Formula  Space group  Case  Method  Atomic volume [Å^3/atom]  expt.
IrPd  P-6m2  -  DFT-r2SCAN  14.5  -
NbIrCo2  P4/mmm, tetragonal  -  r²SCAN+rVV10  12.9  -
LaAl2Si2  P-3m1  +3% biaxial strain in the (0001) plane  DFT-HSE06  22.4  -
ScPd2Zn3  P4mm, tetragonal  -  DFT-PBEsol  15.1  -
Hf2SnSSe5  P3m1  +2.4% uniaxial strain along [11-20]  PET-OMAD-S+D3(BJ) (machine-learned potential)  23.0  -
MgNi2Ga  P63/mmc, hexagonal  -  DFT (LDA)  13.2  -
Ti3Te5Se  R3, rhombohedral  -  BEEF-vdW  28.0  -
Al3GaO4  P1  -  PET-MAD-S 1.6 (machine-learned potential)  14.7  -
SrAuZnSi2  I-4m2  -  WC  19.0  -
CsK2BiF6  R3, rhombohedral  under 6 GPa  CAM-B3LYP  18.1  -
CsVN2  Fd-3m, cubic  -  PBEsol+SOC  17.7  -
Y3SbTe2  Immm  -  HSEsol  28.4  -
Cs2Sn2Cl5I  Amm2, orthorhombic  -2% (001) biaxial strain  mBEEF  37.2  -
Rh7Pt  Fm-3m  -  BEEF-vdW  14.5  -
K2CaH3F  Immm, orthorhombic  -1% (001) biaxial strain  DFT-PBEsol  18.7  -
Mg2Sn2Se3Te  Cm, monoclinic  -  DFT-PBEsol  24.8  -
InGaAsP  P-4m2  +0.75% uniaxial strain along [001]  r²SCAN-L  24.3  -
CuBi3O6  P2/m, monoclinic  -  DFT-PBEsol  14.3  -
Y3Mg2In  P4/mmm, tetragonal  -  PET-OMAD-S (machine-learned potential)  26.1  -
SrMg5Te6  C2/m, monoclinic  -  DFT-HSE06  28.0  -
wurtzite aluminum arsenide  P63mc, hexagonal  under 1 GPa  GAM  23.6  AlAs (F-43m) at ambient pressure: volume = 22.67 Å³/atom (diffraction)
Ti3Ni  P4/mmm, tetragonal  -  DFT-PBEsol  14.7  -
Ta2Pt3  I4/mmm  -  AM05  15.6  -
Cs3RbPd2Te4  C2, monoclinic  under 2 GPa  DFT-r2SCAN  35.4  -